Calculated properties

Task: estimate the r2SCAN+D3(BJ) result for a gallium atom occupying an aluminum lattice site in Al2 Ca1 Cu2 in #139 (substituted fraction x = 1/10).
Answer: substitutional energy -0.08 eV

Task: estimate the PBEsol result for a (311) film of Li2 O1 (film thickness ~14 Å).
Answer: unit-cell edge length a 3.238 Å, b-axis length 10.74 Å, average nearest-neighbor distance 1.888 Å and thickness t measured between outermost atomic centres 12.85 Å

Q: What does BLYP give for Sc2InN in Cmcm (remark: doubtful: it includes the strain energy of another functional's geometry)?
A: The E_form is -1.09 eV atom⁻¹.

Task: estimate the B3LYP result for wurtzite InAs in P63mc.
Answer: calculated largest E_g near the Fermi energy 0.316 eV and calculated E_LUMO − E_HOMO 0.316 eV
As measured, InAs (wurtzite, P63mc) has a band gap of 0.44 eV (nanostructure, 300 K, polarized photocurrent spectroscopy).

Q: What does HSE06 give for Ag1 Cu6 in #71?
A: The mean density of states in a window of roughly ±0.2 eV centred on E_F is 0.247 states/eV per atom.

Q: What does LDA give for Co1 In8 in #189?
A: The mean density of states in a window of roughly ±0.2 eV centred on E_F is 0.484 states/eV per atom.

Q: What does MS-PBEl give for Al1 Ir2 Mo1(110) in #123 (film thickness 4.0 Å) (remark: doubtful: it includes the strain energy of another functional's geometry)?
A: The surface energy per unit area is 2.93 J/m².

Q: What does SOGGA11 give for a tellurium atom occupying a selenium lattice site (6-fold site) in Nb3 Se4 in #176 (substituted fraction x = 1/24) (remark: doubtful: it includes the strain energy of another functional's geometry)?
A: The substitutional energy is 0.97 eV.

Q: What does LDA give for a phosphorus atom occupying a selenium lattice site (site 2 of 2) in Re1 S4 Se4 W3 in #25 (substituted fraction x = 1/8)?
A: The mean density of states in a window of roughly ±0.4 eV centred on E_F is 0.316 states/eV per atom, the total magnetic moment per cell is 0.002 μ_B and the max. atomic spin moment m_s is 0.001 μ_B.

Task: estimate the PBEsol result for Ba2 Br2 C1 N2(010) in #12 (film thickness 4.6 Å).
Answer: surface energy per unit area 0.31 J/m²

Task: estimate the r2SCAN+D3(BJ)+SOC result for Ag4 Sn1(101) in #87 (film thickness 3.5 Å).
Answer: WF 4.30 eV

Q: What does HSE06 give for a (110) film of Cu1 Ta2 W1 (film thickness ~9 Å)?
A: The calculated band gap is 0.00 eV.